## Er₂RhPt (space group P4/mmm, No. 123)
DFT (r2SCAN) results
E_f: -1.2 eV per atom

## Pb₃Zn₃WSi₂O₁₂F₂ (space group P321, No. 150)
hybrid DFT (HSE06) results
E_f: -2.0 eV per atom

## vanadium(IV) oxyfluoride (space group P3₁21, No. 152)
DFT (PBE) results
E_f: -2.7 eV per atom

## AuCu3-type YSn₃ (space group Pm-3m, No. 221)
DFT (r2SCAN) results
E_f: -0.4 eV per atom
experimental value: formation enthalpy = -209.2 kJ/mol (calorimetry)

## U3Si (space group Pmmn)
DFT (PBE) results
E_f: -0.2 eV per atom
experimental value: U3Si (I4/mcm): formation enthalpy = -22 kcal/mol (298 K)

## Ni5SbO8 (space group Immm)
r²SCAN+U results
E_f: -1.2 eV per atom

## Hf₂V₃Ga (space group P6₃/mmc, No. 194), no spin
DFT (r2SCAN) results
E_f: -0.2 eV per atom

## HfBe2C2 (space group P-3m1)
DFT (r2SCAN) results
E_f: -0.6 eV per atom

## Cs₂AgF₆ (space group I4/mmm, No. 139)
r²SCAN+rVV10 results
E_f: -2.1 eV per atom

## CaMn2N2 (space group Imm2)
DFT (r2SCAN) results
E_f: -0.6 eV per atom

## BiInS3 (space group Pnma)
r²SCAN+rVV10 results
E_f: -0.6 eV per atom

## KNiTl(CN)₂ (space group P4/mmm, No. 123)
DFT (r2SCAN) results
E_f: -0.2 eV per atom

## TcSb₂ (space group Pnnm, No. 58)
r²SCAN+rVV10 results
E_f: -0.1 eV per atom

## TiV₂S₄ (space group C2/m, No. 12)
DFT (PBEsol) results
E_f: -1.2 eV per atom

## FeInS3 (space group Cmcm)
DFT (r2SCAN) results
E_f: -0.6 eV per atom

## Mn5Ga2Sn (space group Imm2)
r²SCAN+rVV10 results
E_f: -0.1 eV per atom

## Cs₄Pb₄Sn₅ (space group I4mm, No. 107)
DFT (PBE) results
E_f: -0.2 eV per atom

## Ca₃Ni₂Rh₇B₆ (space group Cmmm, No. 65), no spin
DFT (r2SCAN) results
E_f: -0.6 eV per atom

## CuMgMn₃Ti₃O₁₂ (space group P1, No. 1)
DFT (r2SCAN) results
E_f: -2.6 eV per atom

## BaHfSiO5 (space group C2/c)
DFT (r2SCAN) results
E_f: -3.4 eV per atom

## Li2Fe3SbO8 (space group Cc)
r²SCAN+U results
E_f: -1.8 eV per atom

## Lu₃CuSiS₇ (space group R3, No. 146)
r²SCANh results
E_f: -1.6 eV per atom

## KCuGa₂Ge₂ (space group R-3m, No. 166)
HSE06+D3 results
E_f: 0.0 eV per atom

## Cs6PI3 (space group R-3c)
r²SCAN+rVV10 results
E_f: -1.2 eV per atom